First-principles data

Calculations on 3C-SiC ((001) in-plane biaxial strain of -0.5%) with PBEsol (remark: without LO-TO splitting) yield a maximum zone-center phonon frequency (no LO-TO splitting) of 795 cm-1. Experiment gives unstrained SiC (3C (zinc blende), F-43m) a highest zone-centre phonon of 797.5 cm⁻¹ (292 K, FTIR reflectance).
With PBEsol+D3(BJ), we obtain for Al2GaP2As (No. 156) ((0001) in-plane biaxial strain of +2%) an atomic volume of 21.4 Å³ per atom.
With SevenNet-0 (machine-learned potential), we obtain for AlRu2Ta (No. 123) a C44 of 56.30 GPa, a ν_VRH of 0.393, an isotropic aggregate V_P of 5.310 km/s, a polycrystalline shear wave velocity of 2.229 km/s and a Debye characteristic temperature from elastic data of 306.5 K.
Calculations on Co6NbTi (No. 187) with WC yield a calculated bandgap of 0.00 eV.
With PBEsol, we obtain for sphalerite ZnTe ((001) in-plane biaxial strain of +1.5%) an atomic volume of 28.2 Å³ per atom. As measured, unstrained ZnTe (F-43m) has a volume of 28.22 Å³/atom (diffraction).
With PBEsol, we obtain for NbC (Pm-3m) an atomic volume of 13.6 Å³ per atom. In experiments on NbC (Fm-3m), the volume is 11.16 Å³/atom (diffraction).
With BLYP, we obtain for α-AlF3 (No. 167) ((0001) plane strained biaxially by +3%, remaining dimensions unchanged) (remark: doubtful) an E(ε) − E(0) of 12.91 meV atom⁻¹ and a mean in-plane stress (negative in compression) of 6.224 GPa.
With PBEsol, we obtain for SrCdSi (P-6m2) an atomic volume of 26.1 Å³ per atom.
With LDA, we obtain for breithauptite (NiSb) (P63/mmc) (-1.5% uniaxial strain along [0001]) a mean density of states in a window of roughly ±0.2 eV centred on E_F of 0.496 states/eV per atom, a mean Fermi velocity ⟨v_F⟩ of 6.233 10⁵ m/s, an E(ε) − E(0) of 2.158 meV atom⁻¹ and a σ (uniaxial, tension positive) of -2.531 GPa.
With PBE, we obtain for L12 Zn3Ti (No. 221) (remark: without LO-TO splitting) a maximum zone-center phonon frequency (no LO-TO splitting) of 249 cm-1.
With PBEsol, we obtain for TaHfCN (No. 156) a resistivity–mean free path product in the basal plane of 28.43 10⁻¹⁶ Ω m² and a ρλ along the c-axis of 11.90 10⁻¹⁶ Ω m².
With PET-OMAD-S (machine-learned potential), we obtain for BeHgS2 (No. 160) a modulus of rigidity (Hill average) of 29.99 GPa, a Young's modulus (Voigt–Reuss–Hill average) of 78.65 GPa, a C11 of 96.92 GPa, a C12 of 43.00 GPa, a C13 of 51.06 GPa and a C33 of 161.0 GPa.
Calculations on ordered Rb0.75Li0.25I (No. 221) with PBEsol yield a ⟨ε_∞⟩ of 3.055, a long-wavelength index of refraction (isotropic average) of 1.748 and an optical birefringence (extraordinary minus ordinary) of 0.000.
Calculations on rocksalt ScN (No. 225) ((001) in-plane biaxial strain of -1.2%) with CHGNet 0.3.0 (machine-learned potential) yield an atomic volume of 11.4 Å³ per atom. When unstrained ScN (Fm-3m) is measured, the volume is 11.39 Å³/atom (diffraction).
Calculations on body-centered tetragonal In (at p = 0.5 GPa) with PET-OMAD-S (machine-learned potential) (remark: doubtful) yield an atomic volume of 25.3 Å³ per atom. As measured, In (I4/mmm) at ambient pressure has a volume of 25.49 Å³/atom (diffraction).
With MACE-MPA-0 (machine-learned potential), we obtain for W3Ta (No. 221) (at the lattice parameters of TaCo3) (remark: without LO-TO splitting) a maximum zone-center phonon frequency (no LO-TO splitting) of 303 cm-1.
With PET-MAD-S 1.6 (machine-learned potential), we obtain for Lu (No. 194) an incompressibility of 42 GPa. Measurements on it find a bulk modulus of 47.4 GPa (298 K).
With GLLB-SC, we obtain for GeC (No. 166) an electron effective mass of 0.31 mₑ.
Calculations on FeSc2 (No. 140) with PET-OMAD-S (machine-learned potential) yield a C44 of 9.71 GPa, a ν_VRH of 0.386, an isotropic aggregate V_P of 5.073 km/s, a polycrystalline shear wave velocity of 2.187 km/s and a Debye characteristic temperature from elastic data of 281.6 K.
Calculations on cubic ReO3 (Pm-3m) (-1.2% biaxial strain in the (001) plane) with PBE (remark: doubtful) yield a mean density of states in a window of roughly ±0.2 eV centred on E_F of 0.210 states/eV per atom.
Calculations on C15 Zn2Hf with PW91 yield a mean density of states in a window of roughly ±0.2 eV centred on E_F of 1.155 states/eV per atom.
Calculations on TiH2 (I4/mmm) (on the lattice of HfH2) with PBEsol yield a mean density of states in a window of roughly ±0.2 eV centred on E_F of 0.337 states/eV per atom, a mean Fermi velocity ⟨v_F⟩ of 2.677 10⁵ m/s, a modulus of rigidity (Hill average) of 38.07 GPa, a Young's modulus (Voigt–Reuss–Hill average) of 95.08 GPa, a C11 of 140.2 GPa and a C12 of 30.52 GPa.
Calculations on hR3-CaSi2 (+2.4% [11-20] uniaxial strain, lateral dimensions fixed) with PBEsol yield a nearest-neighbor distance averaged over all atoms of 2.634 Å, a shortest Ca nearest-neighbour distance of 3.067 Å and a maximum distance from Ca to its first-shell neighbors of 3.093 Å.
With PET-OMAD-S (machine-learned potential), we obtain for ordered In0.5Al0.5As0.5Sb0.5 (No. 156) an incompressibility of 52 GPa.
Calculations on alpha-Ta2C (No. 164) ((0001) plane strained biaxially by -3.6%, remaining dimensions unchanged) with RPBE yield a mean density of states in a window of roughly ±0.2 eV centred on E_F of 0.223 states/eV per atom, an E(ε) − E(0) of 77.48 meV atom⁻¹ and a mean in-plane stress (negative in compression) of -26.19 GPa.
With PBEsol, we obtain for NaI (Fm-3m) (at 1 GPa) a C44 of 7.16 GPa, a ν_VRH of 0.291, an isotropic aggregate V_P of 3.026 km/s, a polycrystalline shear wave velocity of 1.643 km/s and a Debye characteristic temperature from elastic data of 173.6 K. As measured, NaI (Fm-3m) at ambient pressure has a C44 of 7.33 GPa (single crystal, 300 K) and a Poisson's ratio of 0.28 (single crystal, 300 K, isotropic average of handbook single-crystal elastic constants). As measured, NaI (NaCl structure, Fm-3m) at ambient pressure has a longitudinal speed of sound of 2.731 km/s (polycrystal, derived from elastic constants and density, VRH average), a transverse speed of sound of 1.518 km/s (polycrystal, derived from elastic constants and density, VRH average) and a Debye temperature of 167.5 K (0 K, from elastic constants, low-temperature limit).
With PBE, we obtain for GaAlBa (No. 187) a Debye characteristic temperature from elastic data of 252.9 K.
With PBEsol, we obtain for face-centered cubic Ti ((111) in-plane biaxial strain of -0.8%) an atomic volume of 16.5 Å³ per atom. Experiment gives unstrained Ti (P63/mmc) a volume of 17.66 Å³/atom (diffraction).
Calculations on D022 Al3V (-1.6% strain applied along the [110] axis) with PBE yield a wavenumber of the lowest-lying optical phonon at the Brillouin zone centre (negative if imaginary) of 216.6 cm-1.
With LAK, we obtain for MgO (Fm-3m) (-2.4% biaxial strain in the (111) plane) an electron effective mass of 0.38 mₑ.
Calculations on ε-TaN (No. 189) (at p = 6 GPa) with PBEsol yield a cell parameter a of 5.148 Å, a lattice parameter c of 2.880 Å, a crystallographic density D_x of 14.69 g cm⁻³, a nearest-neighbor distance averaged over all atoms of 2.066 Å, a shortest N nearest-neighbour distance of 2.029 Å and a maximum distance from N to its first-shell neighbors of 2.140 Å. Experimentally, TaN (ε, hexagonal, P-62m) at ambient pressure has a = 5.191, c = 2.906 Å and a density of 13800 kg/m³.
Calculations on HfTa3C4 (No. 139) with rev-vdW-DF2 yield a mean density of states in a window of roughly ±0.2 eV centred on E_F of 0.287 states/eV per atom.